Computed values

According to GGA-PBEsol, ordered PbHf0.5Ti0.5O3 [P4/mmm] (remark: doubtful) has an electron effective mass m* of 0.72 m_e. According to r²SCAN, an isolated sheet of SnWS3Se has a calculated band gap of 0.00 eV. At the GGA-PBEsol level, ordered Hf0.4Zr0.6O2 [C2/m] shows a ΔEf of -3.56 eV atom⁻¹. At the revPBE level, FeAlN2O8 [C2] shows a calculated band gap of 0.52 eV. At the GGA-PBE level, NaCl-type strontium telluride (+1% axial strain in the [111] direction) shows an a-axis lattice constant of 6.733 Å, a density of 4.685 g/cm³, an average nearest-neighbour interatomic distance of 3.366 Å, a shortest Sr–neighbor distance in the first coordination shell of 3.366 Å, a longest Sr bond length in the first coordination shell of 3.366 Å and an average transverse strain of -0.298 %. Measurements on unstrained SrTe (NaCl type, Fm-3m) find a = 6.66 Å (298 K). Measurements on unstrained SrTe (rock-salt, Fm-3m) find a density of 4.83 g/cm³. According to SevenNet-l3i5 (machine-learned potential), Cd3Se2Te [Imm2] has a cell volume per atom of 31.9 Å³ per atom. According to GGA-PBEsol, Mn2Ni3Zn [P4/mmm] (remark: doubtful) has an electronic DOS in a window of about ±0.4 eV centered on the Fermi energy of 0.697 states/eV per atom and a spin polarization around the Fermi energy of -25.24 %. At the GGA-PBEsol level, SrPbO2 [Pma2] shows a cell volume per atom of 17.4 Å³ per atom. At the GGA-PBEsol level, an isolated sheet of bismuth telluride chloride (BiTeCl) (remark: doubtful) shows an electron affinity of 4.09 eV. According to SevenNet-0 (machine-learned potential), ordered Ge0.625Si0.375 [P3m1] (+1.6% axial strain in the [1-100] direction) has an E_strain of 1.331 meV/atom and a uniaxial stress σ (positive in tension) of 1.199 GPa. At the GFN1-xTB (tight binding) level, In3Ga4P7 [R3m] ((0001)-plane biaxial strain: -4.5%, cell clamped out of plane) shows an E_strain of 55.72 meV/atom and an average of the two in-plane principal stresses (tension taken as positive) of -9.244 GPa. According to SevenNet-0+D3(BJ) (machine-learned potential), sodium arsenide (Na3As) [Fm-3m] (-1% axial strain in the [110] direction) has an E_strain of 0.136 meV/atom and a uniaxial stress σ (positive in tension) of -0.200 GPa. At the PBE+U level, NaCaNiF6 [P-31c] shows a maximum site-projected spin moment of 2.340 Bohr magnetons. According to PET-OMAD-S+D3(BJ) (machine-learned potential), rhombohedral antimony(III) selenide [R-3m] has a cell volume per atom of 24.8 Å³ per atom. As measured, Sb2Se3 (Pnma) has a volume of 26.92 Å³/atom (diffraction). At the SevenNet-l3i5 (machine-learned potential) level, K2LiOs2O6 [R-3] shows a cell volume per atom of 14.1 Å³ per atom. According to PET-OMat-S (machine-learned potential), zinc-blende Si0.5Sn0.5 has a relative energy E_rel (reference: P-3m1 structure) of -99.40 meV/atom. According to GGA-PBE, AuAg [P-6m2] has an electronic DOS in a window of about ±0.2 eV centered on the Fermi energy of 0.292 states/eV per atom, an avg. Fermi velocity vF of 12.81 10⁵ m/s and a relative energy E_rel (reference: R-3m structure) of -14.62 meV/atom. At the Buckingham (force field) level, rutile TiO2 [P42/mnm] (+3.6% biaxial strain in the (001) plane, other dimensions held) shows an E_strain of 40.01 meV/atom and an average of the two in-plane principal stresses (tension taken as positive) of 15.92 GPa. According to PET-MAD-S 1.6 (machine-learned potential), TlInN2 [P3m1] has a ΔEf of 0.36 eV atom⁻¹. At the MACE-MPA-0 (machine-learned potential) level, rock-salt cesium chloride shows a cell volume per atom of 43.7 Å³ per atom. In the lab, it shows a volume of 43.24 Å³/atom (diffraction). At the GGA-PBEsol level, alpha-quartz germanium oxide [P3221] shows a C33 of 101.9 GPa, a C44 of 30.79 GPa, a Poisson's ratio (Hill) of 0.234, a longitudinal wave velocity of the polycrystalline aggregate of 4.049 km s⁻¹, an isotropic aggregate VS of 2.385 km s⁻¹ and a Debye temperature ΘD from the average sound velocity of 329.4 K. In experiments on it, the C33 is 118 GPa (single crystal, Brillouin scattering), the C44 is 38.6 GPa (single crystal, Brillouin scattering), the longitudinal speed of sound is 4.1 km/s (α-quartz, polycrystal) and the transverse speed of sound is 2.55 km/s (α-quartz, polycrystal). In experiments on GeO2 (amorphous, vitreous), the Poisson's ratio is 0.197 (298 K). In experiments on GeO2 (rutile, P42/mnm), the Debye temperature is 773.3 K (293 K, from elastic constants, Hill average of single-crystal elastic constants, ultrasonic pulse). According to DFT-LDA, CuAl2-type CrSb2 [I4/mcm] (spins alternating (001) planes) (remark: doubtful: it includes the strain energy of another functional's geometry) has a total energy with respect to the ferromagnetically initialized calculation of 193.7 meV per Cr atom. According to PET-OMat-S (machine-learned potential), Zn2SSe [P3m1] (+1.5% uniaxial strain along [11-20]) has an E_strain of 1.245 meV/atom and a uniaxial stress σ (positive in tension) of 1.204 GPa. According to GGA-PBEsol, indium(III) fluoride (InF3) [Pnma] has a density of 6.187 g/cm³, an average nearest-neighbour interatomic distance of 2.109 Å, an a-axis lattice constant of 5.649 Å, a length of lattice vector b of 6.851 Å, a lattice parameter c of 4.766 Å and a ⟨d⟩ from the In site to its 9 NNs of 2.305 Å. In experiments on InF3 (hexagonal, R-3c), the density is 4.39 g/cm³ (298 K). According to GGA-PBE, InGaP2 [P3m1] has a lowest zone-centre optic mode frequency (negative when imaginary) of 44.22 1/cm. At the optB88-vdW level, Pt3NiGeSi3 [Pm] shows an electronic DOS in a window of about ±0.2 eV centered on the Fermi energy of 0.306 states/eV per atom. At the GGA-PBEsol level, CoAg [R-3m] (uniaxially strained by +2.25% along [0001], zero transverse strain) shows an electronic DOS in a window of about ±0.2 eV centered on the Fermi energy of 1.112 states/eV per atom, an avg. Fermi velocity vF of 3.259 10⁵ m/s, a spin polarization around the Fermi energy of -73.50 %, a maximum site-projected spin moment of 1.776 Bohr magnetons, an E_strain of 4.728 meV/atom and a uniaxial stress σ (positive in tension) of 4.979 GPa. According to PET-OMat-S (machine-learned potential), NbMoN2 [P-3m1] has a C44 of 241.8 GPa, a Poisson's ratio (Hill) of 0.249, a longitudinal wave velocity of the polycrystalline aggregate of 8.221 km s⁻¹, an isotropic aggregate VS of 4.751 km s⁻¹ and a Debye temperature ΘD from the average sound velocity of 715.6 K. At the r²SCAN+D3(BJ) level, Na2LiSbO4 [P-6m2] (+0.5% biaxial strain in the (0001) plane) shows a cell volume per atom of 12.6 Å³ per atom. According to GGA-PBEsol, B2 ScAg [Pm-3m] has a C44 of 49.10 GPa, a Poisson's ratio (Hill) of 0.333, a longitudinal wave velocity of the polycrystalline aggregate of 4.593 km s⁻¹, an isotropic aggregate VS of 2.298 km s⁻¹ and a Debye temperature ΘD from the average sound velocity of 285.9 K. According to PET-OMat-S (machine-learned potential), ZnRuP2 [R3m] ((0001) biaxial strain, ε = +2.4%) has a cell volume per atom of 19.4 Å³ per atom. At the r²SCAN+rVV10 level, CuCo2Ge2 [Pmma] shows a total magnetic moment per atom of 0.18 μB per atom.